Calculated properties

DFT-PBEsol predicts that MgB2SiO6 in R-3 (remark: without LO-TO splitting) has a top optical phonon of 1246 cm-1.
hybrid DFT (HSE06) gives intermetallic PdCu in #166 (keeping the PdAg lattice) a calculated band gap of 0.0 eV. As measured, unstrained PdCu (Pm-3m) has a band gap of 0 eV (metallic, no gap).
rVV10 gives AlSBr in #31 a lowest optical phonon at the zone centre (negative if imaginary) of 47.03 cm⁻¹.
PET-OMat-S (machine-learned potential) gives intermetallic Fe2NiSn in #216 a shear modulus (Hill average) of 50.73 GPa, a Young's modulus (Hill average) of 135.6 GPa, an elastic constant C11 of 164.8 GPa, an elastic constant C12 of 124.4 GPa, an elastic constant C44 of 92.24 GPa and a Poisson's ratio (Hill average) of 0.336.
DFT (r2SCAN) predicts that the sodium magnesium antimonide NaMgSb in #129 has a lattice constant a of 4.640 Å, a lattice constant c of 7.630 Å, a density of 3.417 g/cm³, a mean distance to the nearest neighbour of 2.988 Å and a mean distance from Sb to its 9 nearest neighbours of 3.163 Å. When NaMgSb (P4/nmm) is measured, a = 4.653 Å.
r2SCAN+rVV10 predicts that intermetallic PdFe8 in #139 has a density of states within about 0.2 eV of the Fermi level of 0.502 states/eV per atom, a spin polarisation near the Fermi level of -53.73 % and a largest spin moment on one atom of 2.932 μB.
PET-MAD-S 1.6 (machine-learned potential) predicts that HfTi2Pt4Sb4 in I-42m has a lowest optical phonon at the zone centre (negative if imaginary) of 68.09 cm⁻¹, a mean lattice thermal conductivity at 300 K of 4.979 W/(m K), a lattice thermal conductivity across the c axis at 300 K of 5.009 W/(m K), a lattice thermal conductivity along the c axis at 300 K of 4.919 W/(m K) and a mean lattice thermal conductivity at 300 K with a single isotope of each element of 5.002 W/(m K).
DFT-PBEsol predicts that intermetallic VMo in #221 has a bulk modulus of 244 GPa.
PBE0 predicts that GaAl2BN4 in I-4 (at 6 GPa) has a calculated band gap of 5.1 eV.
DFT-PBEsol predicts that Ni3S in Cmcm (+4.5% biaxial strain in the (001) plane, other dimensions held) has a lowest optical phonon at the zone centre (negative if imaginary) of 78.41 cm⁻¹.
DFT-PBEsol predicts that the beryllium zinc selenide Be4ZnSe5 in #160 has a lowest optical phonon at the zone centre (negative if imaginary) of 47.41 cm⁻¹, a mean electronic relative permittivity of 6.332, a mean lattice thermal conductivity at 300 K of 30.22 W/(m K), a lattice thermal conductivity across the c axis at 300 K of 37.68 W/(m K), a mean lattice thermal conductivity at 300 K with a single isotope of each element of 39.25 W/(m K) and a long-wavelength refractive index (mean over directions) of 2.516.
DFT (r2SCAN) predicts that KSbTe2 in #15 (remark: without LO-TO splitting) has a top optical phonon of 172 cm-1.
mBEEF gives intermetallic InCu2Sn4 in #166 a density of states within about 0.2 eV of the Fermi level of 0.374 states/eV per atom.
HISS predicts that intermetallic Pt2Al in #225 has a volume of 16 Å³/atom.
DFT (r2SCAN) gives VCr3Se3S3 in #1 (remark: not the ground state) a mean distance from S to its 4 nearest neighbours of 2.423 Å.
PET-MAD-S 1.6 (machine-learned potential) gives hafnium monosulfide in #194 a volume of 17 Å³/atom.
DFT (r2SCAN) predicts that Ga3PAsSb in Imm2 has a volume of 24 Å³/atom.
DFT-PBEsol predicts that SnPb3STe2Se in Pm has a mean distance from Te to its 6 nearest neighbours of 3.183 Å and a mean distance from Se to its 6 nearest neighbours of 3.063 Å.
DFT (r2SCAN) predicts that InGaAl2N3P in #6 has a volume of 14 Å³/atom.
DFT (r2SCAN) predicts that caesium azide in #166 has a volume of 28 Å³/atom.
vdW-DF3-opt2 gives CdZnSeTe in #24 (P = 8 GPa) a volume of 25 Å³/atom.
DFT-PBEsol gives indium monophosphide (under +2.4% shear between [110] and [001]) (remark: without LO-TO splitting) a top optical phonon of 298 cm-1. In the lab, unstrained InP (zinc blende (B3), F-43m) shows a highest zone-centre phonon of 306.9 cm⁻¹ (confocal micro-Raman).
PET-MAD-S 1.6 (machine-learned potential) gives Cu2GeSTeSe in #4 a volume of 22 Å³/atom.
DFT (r2SCAN) gives geikielite (magnesium titanium trioxide) in #148 an energy of formation of -3.3 eV/atom. In experiments on it, the formation enthalpy is -1572.6 kJ/mol (geikielite, 298.15 K).